Simulation summary

perovskite BaZrS3 [Pnma] (+3% equibiaxial strain in (100)) was studied in DFT (r2SCAN), where its lattice parameter a equals 8.495 Å, its b equals 4.017 Å, its cell length c equals 14.87 Å, its density equals 4.250 g cm⁻³, its nearest-neighbor distance averaged over all atoms equals 2.675 Å and its min. Ba–1NN distance equals 3.203 Å. Experiment gives BaZrS3 (orthorhombic distorted perovskite (GdFeO3 type), Pnma) a = 7.053, b = 9.973 Å (powder, Pnma setting, X-ray diffraction, on the paper's own axes).
Within DFT (PBEsol), NaLiNb2O6 [R3] (-3.6% biaxial strain in the (0001) plane) is found to have a lattice parameter a of 5.143 Å, a cell length c of 14.15 Å, a density of 4.790 g cm⁻³, a nearest-neighbor distance averaged over all atoms of 1.928 Å, a min. Nb–1NN distance of 1.869 Å and a maximum first-shell Nb–neighbour separation r_max of 2.104 Å.